According to HSE06, monoclinic Pb6Se5 (C2/m) has a density of states N(E) averaged over approximately EF ± 0.4 eV of 0.142 states/eV per atom.
According to r²SCAN+D3(BJ)+SOC, rhombohedral Zn3Al4Ga (R-3m) ([1-100], [11-20] shear strain component = +2.4%) has a density of states N(E) averaged over approximately EF ± 0.2 eV of 0.327 states/eV per atom, an elastic strain energy of 0.673 meV per atom and a shear stress of 0.564 GPa.
According to PBEsol, NaCl-type MgTe (under uniaxial strain of +1% in the [001] direction, other dimensions fixed) has a median ħω of optical transitions of 4.169 eV, an elastic strain energy of 0.759 meV per atom and an applied uniaxial stress (σ > 0 for tension) of 0.947 GPa.
In the lab, unstrained MgCu2O3 (Pmmn) shows a volume of 9.94 Å³/atom (diffraction). According to PBEsol, güggenite (MgCu2O3) (under uniaxial strain of -0.5% in the [100] direction) has an atomic volume of 9.9 Å³/atom.
According to PBE, orthorhombic NdNiAg4In (Pnma) has a formation energy per atom of -0.15 eV per atom.
According to PBEsol+SOC, rhombohedral C6H18Cr2N12 (R-3) (under an applied pressure of 2 GPa) has a maximum local spin moment of 2.900 μB and a maximum absolute local orbital moment of 0.024 μB.
According to r2SCAN, Zr3NbFe2 (P4/mmm) has an atomic volume of 17.3 Å³/atom.
At the vdW-DF-cx level, Cu3Au-type Pt3Sn shows a density of states N(E) averaged over approximately EF ± 0.2 eV of 0.302 states/eV per atom and a ⟨vF⟩ of 3.063 10⁵ m/s.
At the PBEsol0 level, thortveitite-type Mg2As2O7 (C2/m) (under uniaxial strain of +2% in the [010] direction, other dimensions fixed) shows a calculated smallest valence-to-conduction band gap at the same k-point of 5.922 eV and a median ħω of optical transitions of 13.18 eV.
At the rVV10 level, As2SeTe2 (R-3m) shows a formation energy per atom of -0.05 eV per atom.
According to r2SCAN, tetragonal HfTiAg (I4mm) has a c13 of 103.7 GPa, a c33 of 155.7 GPa, a c44 of 78.76 GPa, a Poisson's ratio from the Hill-averaged bulk and shear moduli of 0.305, a polycrystalline longitudinal elastic wave velocity vl of 4.439 km/s and a S-wave velocity of the polycrystalline material of 2.353 km/s.
According to HISS+SOC, orthorhombic Au6InSb (Pmm2) (under uniaxial strain of +3% in the [100] direction) (remark: doubtful: the k-mesh, or the interpolation on it, may be too coarse) has a density of states N(E) averaged over approximately EF ± 0.2 eV of 0.244 states/eV per atom.